First-principles data

Compound; Symmetry; Theory; Remark; Result; measured
C12H7CuN6O2; P21; HSE06; -; "calculated smallest direct gap 2.47 eV; calculated electronic band gap E_g with SOC included 2.32 eV"; -
(NH4)2MoO4; C2/m; HSE06; -; "calculated smallest direct gap 6.11 eV; calculated electronic band gap E_g with SOC included 5.97 eV"; -
KNaCe2S4; Imma; HSE06; -; calculated smallest direct gap 2.52 eV; -
BBe2FO3; R-3c; HSE06; -; "calculated smallest direct gap 8.16 eV; calculated electronic band gap E_g with SOC included 8.16 eV"; -
Ag3SbS4; I-42m; HSE06; -; "calculated smallest direct gap 1.16 eV; calculated electronic band gap E_g with SOC included 1.14 eV; calculated direct band gap with SOC 1.14 eV"; -
Bi2GaKRb2; Ibam; HSE06; -; "calculated smallest direct gap 0.68 eV; calculated electronic band gap E_g with SOC included 0.13 eV; calculated direct band gap with SOC 0.13 eV"; -
Cl6InMnNa2; R3; HSE06; -; calculated smallest direct gap 2.59 eV; -
Cs3O8TlV2; P-3m1; HSE06; -; "calculated smallest direct gap 4.00 eV; calculated electronic band gap E_g with SOC included 3.98 eV; calculated direct band gap with SOC 4.01 eV"; -
KNa2P; Pmmn; r2SCAN+rVV10; -; calculated smallest direct gap 0.73 eV; -
TiBr2; P-3m1; HSE06; -; calculated smallest direct gap 2.81 eV; -
Bi2CaO9Sr3; P-1; r2SCAN; -; "calculated smallest direct gap 1.47 eV; calculated electronic band gap E_g with SOC included 1.46 eV"; -
HgSb4Se7; P-3m1; HSE06; -; "calculated smallest direct gap 0.33 eV; calculated electronic band gap E_g with SOC included 0.24 eV; calculated direct band gap with SOC 0.24 eV"; -
Cs3F8Sb; P6_3mc; HSE06; -; "calculated smallest direct gap 5.07 eV; calculated electronic band gap E_g with SOC included 5.06 eV; calculated direct band gap with SOC 5.06 eV"; -
ILuO3Ti; C2/m; HSE06; -; "calculated smallest direct gap 2.91 eV; calculated electronic band gap E_g with SOC included 2.69 eV; calculated direct band gap with SOC 2.79 eV"; -
Ag2Br6TlY; R3; HSE06; -; "calculated smallest direct gap 3.65 eV; calculated electronic band gap E_g with SOC included 3.53 eV; calculated direct band gap with SOC 3.62 eV"; -
KI; Fm-3m; GW (G0W0 from r2SCAN); -; "calculated smallest direct gap 6.57 eV; quasiparticle residue at the top of the valence band 0.82; Z factor at the conduction band edge 0.86; calculated electronic band gap E_g with SOC included 6.26 eV; calculated direct band gap with SOC 6.26 eV"; band gap 6.0 eV (rocksalt), band gap 6.2 eV (rocksalt)
Na2Pb3NpSe6; C2/m; HSE06; -; calculated smallest direct gap 1.69 eV; -
Cs2Sm2ZrS6; C2/m; HSE06; 4f levels left out; calculated smallest direct gap 3.03 eV; -
Cu2NiTi3(PO4)6; P1; HSE06; -; calculated smallest direct gap 2.66 eV; -
Rb3Te2Tl; Ibam; HSE06; -; "calculated smallest direct gap 1.68 eV; calculated electronic band gap E_g with SOC included 1.55 eV; calculated direct band gap with SOC 1.56 eV"; -
F6KP; Fm-3m; HSE06; -; "calculated smallest direct gap 9.52 eV; calculated electronic band gap E_g with SOC included 9.50 eV"; -
Cs3LaSb2Te6; C2/m; r2SCAN+rVV10; -; "calculated smallest direct gap 1.82 eV; calculated electronic band gap E_g with SOC included 1.61 eV"; -
Cs3F5OV; I4mm; HSE06; -; calculated smallest direct gap 4.13 eV; -
LuO9Ta3; P2_1/m; GW (G0W0 from r2SCAN); -; "calculated smallest direct gap 5.42 eV; quasiparticle residue at the top of the valence band 0.76; Z factor at the conduction band edge 0.81; calculated electronic band gap E_g with SOC included 5.24 eV; calculated direct band gap with SOC 5.36 eV"; -
C13H9BrN2O2; P2_1; r2SCAN+rVV10; -; calculated smallest direct gap 2.10 eV; -
Na3LiZnFeO6; C2; HSE06; -; calculated smallest direct gap 1.24 eV; -
Co5MgO28P8; P-1; HSE06; -; calculated smallest direct gap 0.39 eV; -
RbTbTe4; P4/nbm; HSE06; 4f levels left out; "calculated smallest direct gap 1.57 eV; calculated electronic band gap E_g with SOC included 0.64 eV; calculated direct band gap with SOC 1.51 eV"; -
InO4V-I; -; HSE06; -; "calculated smallest direct gap 4.66 eV; calculated electronic band gap E_g with SOC included 4.53 eV"; -
Bi2O7Y2; P2_1; r2SCAN; -; "calculated smallest direct gap 1.65 eV; calculated electronic band gap E_g with SOC included 1.65 eV"; -
Rb2NpSbTe4; P2/m; HSE06; -; calculated smallest direct gap 1.70 eV; -
AsCuO6Zn2; C2/c; HSE06; -; "calculated smallest direct gap 2.44 eV; calculated electronic band gap E_g with SOC included 2.35 eV"; -